{"formula": "InGaSb₂ (indium gallium antimonide)", "sg": "Cm", "case": "(010) facet, 11.4 Å thin film", "xc": "LDA", "remark": "doubtful: it includes the strain energy of another functional's geometry", "surface energy σ [J m⁻²]": 0.5}
{"formula": "orthorhombic VCrO₄", "case": "(110) facet, 9.2 Å thin film", "xc": "PBEsol", "maximum local spin moment [μ_B]": 1.880}
{"formula": "NaLaOSe", "sg": "R3m", "xc": "r²SCAN", "remark": "doubtful: it includes the strain energy of another functional's geometry", "formation enthalpy [eV atom⁻¹]": -2.4}
{"formula": "Zr2N", "sg": "P42/mnm", "case": "(100) surface, 10.7 Å film", "xc": "SevenNet-0 (machine-learned potential)", "surface energy σ [J m⁻²]": 1.7}
{"formula": "HfTaC₂ (hafnium tantalum carbide)", "sg": "P4/mmm", "xc": "PBEsol", "mean atomic volume [Å^3/atom]": 12}
{"formula": "GaP (gallium phosphide)", "case": "(110)-oriented film, thickness ≈ 10 Å, As substituted for the outermost P", "xc": "HSE06@PBE", "ionisation energy [eV]": 5.4}
{"formula": "CuCa₂O₂Br₂", "sg": "I4/mmm", "case": "two-dimensional crystal, number of layers: 2", "xc": "PBE+D3(BJ)", "mean nearest-neighbour (NN) spacing [Å]": 2.386, "vertical distance between the top and bottom atoms [Å]": 14.57}
{"formula": "L12-ordered Pd₃Co", "xc": "AM05", "remark": "doubtful", "average band velocity magnitude at EF [10⁵ m/s]": 2.117}
{"formula": "FeCo4Ni", "sg": "P3m1", "case": "Ga substituting for Co (site 4 of 4), under +1% of biaxial strain in the (0001) plane, 6.25% Ga", "xc": "PBEsol", "a [Å]": 2.490, "c-axis length [Å]": 11.98, "average nearest-neighbor distance at the 12-coordinate dopant site [Å]": 2.488, "relative change in volume per atom [%]": 0.522}
{"formula": "Mg₂ZnO₃ (magnesium zinc oxide)", "sg": "P6̄m2", "xc": "r²SCAN", "calculated largest eigenvalue gap in the neighborhood of the Fermi level [eV]": 2.468, "calculated energy gap between occupied and unoccupied states [eV]": 2.468}
{"formula": "AlCl₃ (aluminum chloride)", "case": "point defect Ge_Al in a sheet, 12.5% Ge doping", "xc": "HSE06+D3(BJ)", "calculated largest eigenvalue gap in the neighborhood of the Fermi level [eV]": 3.732, "calculated energy gap between occupied and unoccupied states [eV]": 1.104, "total spin moment ms of the cell [μ_B]": 1, "maximum local spin moment [μ_B]": 0.294}
{"formula": "rock-salt TiN", "sg": "Fm-3m", "case": "(110) surface, 9.0 Å film", "xc": "PBEsol", "remark": "doubtful: it includes the strain energy of another functional's geometry", "surface energy σ [J m⁻²]": 2.9}
{"formula": "Co-Pd compound Co₄Pd₃", "sg": "C2/m", "xc": "MEAM (force field)", "mean atomic volume [Å^3/atom]": 13}
{"formula": "Si-II", "xc": "LAK", "electronic density of states near the Fermi level (within about 0.4 eV) [states/eV per atom]": 0.350}
{"formula": "MgSnO₃ (magnesium tin oxide)", "case": "(0001)-oriented film, thickness ≈ 10 Å, Zn substituted for the outermost Mg", "xc": "HSEsol", "calculated minimum direct energy gap [eV]": 4.078}
{"formula": "beta-Sn₃N₄", "sg": "P6₃/m", "case": "(0001) facet, 3.5 Å thin film", "xc": "PBE+D3", "ionisation energy [eV]": 6.1, "lab value": "Sn3N4 (Fd-3m): ionisation energy = 5.9 eV (film)"}